Simulation summary

orthorhombic IrCuGe$_2$ (Pnnm) | RPBE | density of states within about 0.2 eV of the Fermi energy: 0.394 states/eV per atom
monoclinic MnPS$_3$ (C2/m), -0.5% (001) biaxial strain | rev-vdW-DF2 | largest on-site spin moment: 4.147 Bohr magnetons | strain energy per atom: 0.498 meV atom⁻¹ | direction-averaged in-plane stress σ$_{ip}$ (positive for tension): -0.673 GPa; vs experimental value: unstrained MnPS3 (monoclinic layered, antiferromagnetic, C2/m): ordered moment 4.43 μB (for Mn, neutron powder diffraction)
TaNb4N5 (Cm) | DFT-PBE | computed electronic band gap: 0.00 eV
monoclinic In$_6$PAs$_5$ (Cm), -4.5% (100) biaxial strain | DFT (r2SCAN) | mean atomic volume: 26.8 Å³ per atom
Ag2S (P43212) | LDA+SOC | density of states within about 0.4 eV of the Fermi energy: 0.184 states/eV per atom
Al4AsSb3 (Cm) | DFT-PBE | m$_e$*: 0.10 m₀
triclinic Y$_2$Ga$_2$AlInN$_6$ (P1), P1 atomic arrangement with 57% mixed pairs | DFT-PBE | mass per unit volume: 5.341 g cm⁻³ | mean nearest-neighbor separation: 2.011 Å | unit-cell edge length a: 6.046 Å | unit-cell edge length b: 8.050 Å | lattice constant c: 8.067 Å
tetragonal Ba$_2$TiRuO$_6$ (P4/mmm), -1.5% (001) biaxial strain | TPSS (remark: doubtful) | largest on-site spin moment: 0.701 Bohr magnetons
cubic C (Fd$\bar{3}$m), -0.5% (111) biaxial strain | DFT-PBE | mean atomic volume: 5.6 Å³ per atom; vs experimental value: unstrained C (Fd-3m): volume 5.67 Å³/atom (293 K, diffraction)
tetragonal Sr$_2$FeNbO$_6$ (P4/mmm) | DFT-PBE | ΔE$_f$: -2.51 eV atom⁻¹
monoclinic GaAl (Cm), applied [001]–[010] shear of +6.75% | DFT-PBEsol | density of states within about 0.2 eV of the Fermi energy: 0.381 states/eV per atom | strain energy per atom: 5.438 meV atom⁻¹ | shearing stress: 1.331 GPa
rhombohedral Sn$_3$SiGe$_4$ (R3), under biaxial strain of +2% in the (0001) plane, other dimensions fixed | DFT (r2SCAN) | mean nearest-neighbor separation: 2.566 Å | minimum distance from Si to its nearest neighbors: 2.389 Å | distance from silicon to the furthest atom in its first coordination sphere: 2.609 Å
orthorhombic Fe$_2$Pt$_3$PdNi$_2$ (Pmm2) | DFT-PBEsol | ΔE$_f$: -0.14 eV atom⁻¹
rhombohedral LiCuH$_2$ (R$\bar{3}$m), C2/m symmetry prior to optimization | MACE-MPA-0 (machine-learned potential) | Hill shear modulus: 18.90 GPa | Hill Young's modulus E$_H$: 45.92 GPa | ΔE relative to P4/mmm: 1.78 meV atom⁻¹ | Hill-averaged Poisson ratio: 0.215 | longitudinal acoustic velocity (polycrystalline average): 4.022 km s⁻¹ | S-wave velocity of the polycrystalline material: 2.424 km s⁻¹
Pt2Co2SiPd3 (Pm) | r²SCAN+rVV10 | net magnetization: 0.59 Bohr magnetons per atom
Co (Fm-3m) | DFT-PBEsol | net magnetization: 1.61 Bohr magnetons per atom; vs experimental value: saturation moment per atom 1.7 μB (fcc, approximate value)